Calculated properties

| Crystal | Symmetry | Case | expt. | Functional | Remark | Result |
|---|---|---|---|---|---|---|
| Cu2Ca2BaSi2 | R-3m, #166 | on the lattice of BaCa2Cu2Ga2 | - | optPBE-vdW | - | electronic density of states near the Fermi level (within about 0.2 eV) 0.429 states/eV per atom |
| C8H6As2O2Te4 | P-1, #2 | at 1.5 GPa | - | HSE06+D3(BJ) | - | calculated E_g 0.00 eV |
| orthorhombic I | Cmce | - | band gap = 1.35 eV (electrical and photoconductivity measurements) | LDA | - | calculated direct gap E_g,dir 0.735 eV |
| FeRhPtNi | Pmmm | - | - | SevenNet-0 (machine-learned potential) | - | bulk modulus B_0 158 GPa |
| CoNi4Nb | F-43m, #216 | - | - | r²SCAN | - | E_form -0.16 eV/atom |
| VZrS4 | P-3m1, #164 | - | - | HSE06+D3(BJ) | - | maximum site-projected spin moment 1.109 μ_B |
| Ni2CoFe | Pmm2, #25 | - | - | MACE-MPA-0 (machine-learned potential) | - | Hill-averaged shear modulus G_H 93.00 GPa; aggregate Young's modulus Y (VRH) 240.1 GPa; VRH Poisson's ratio 0.291; aggregate compressional wave velocity V_P 6.061 km/s; v_t (polycrystal) 3.290 km/s; Θ_D (elastic) 488.2 K |
| Mg5CaSe6 | C2/m, #12 | - | - | HSE | - | calculated E_g 3.03 eV |
| GaAuLaCa | F-43m, #216 | - | - | PET-OMAD-S (machine-learned potential) | - | cell volume per atom 24.5 Å3/atom |
| AuCuV10 | C2/m, #12 | +3% shear strain between [010] and [100] | - | r²SCAN | - | calculated E_g 0.00 eV |
| Co2BaSi | P6_3/mmc, #194 | - | - | LDA | doubtful: it includes the strain energy of another functional's geometry | E_form -0.29 eV/atom |
| C2As2F12N2Te4 | P2_1/c, #14 | - | - | optB86b-vdW | - | calculated direct gap E_g,dir 1.657 eV |
| Al5Mo | P6_322, #182 | - | volume = 15.43 Å³/atom (diffraction) | r2SCAN+rVV10 | - | cell volume per atom 15.1 Å3/atom |
| Cd2GeS4 | I-42m, #121 | - | - | r²SCAN | - | calculated direct gap E_g,dir 2.593 eV |
| FeMgLiO3 | Imm2, #44 | - | - | HSE | - | calculated E_g 3.42 eV |
| HgAgKS2 | C2/m, #12 | - | - | HSE | - | cell length a 15.83 Å; b-axis lattice constant 4.183 Å; lattice parameter c 8.881 Å; mass per unit volume 4.876 g/cm3; average distance from each atom to its closest neighbor 2.618 Å; conventional unit cell angle β 107.5 degrees |
| AgSbSe2 | R-3m, #166 | - | AgSbSe2 (Fm-3m): Debye temperature = 175 K | GGA-PBEsol | - | C33 80.36 GPa; C44 25.43 GPa; VRH Poisson's ratio 0.358; aggregate compressional wave velocity V_P 3.782 km/s; v_t (polycrystal) 1.779 km/s; Θ_D (elastic) 210.3 K |
| C2H7ClN4O5 | P21/c | at 4 GPa | - | HSE06+D3(BJ) | - | lowest optical-branch frequency at the BZ center (negative for an imaginary mode) 67.52 1/cm |
| CdCu2SiTe4 | Ama2, #40 | - | - | HSE | - | onset energy of strong light absorption (abs. coeff. 10/μm) 2.033 eV; optical reflectivity at a wavelength of 589 nm 30.18 %; index of refraction n for 589 nm light 3.336; imaginary part of the refractive index at 589 nm 0.559; index of refraction n for 193 nm light 1.890; imaginary part of the refractive index at 193 nm 2.032 |
| Nd2NiO4 | I4/mmm | - | - | HSE | doubtful: the run may have ended in a false, metastable or unconverged electronic or spin state | calculated E_g 0.00 eV |
| SnCdPb3Te5 | R3m, #160 | R3m order with 21% unlike pairs | - | GGA-PBEsol | - | E_form -0.33 eV/atom |
| Sn2Mg5 | C2/m, #12 | - | - | PET-OMAD-S (machine-learned potential) | - | E_form -0.13 eV/atom |
| Ag3BiSe4 | Pmn21 | - | - | GGA-PBEsol | - | electronic density of states near the Fermi level (within about 0.4 eV) 0.624 states/eV per atom; relative total energy (Pc phase taken as zero) -10.41 meV/atom |
| Pd3HfSi4 | Pm, #6 | - | - | PET-OMat-S (machine-learned potential) | - | cell volume per atom 16.3 Å3/atom |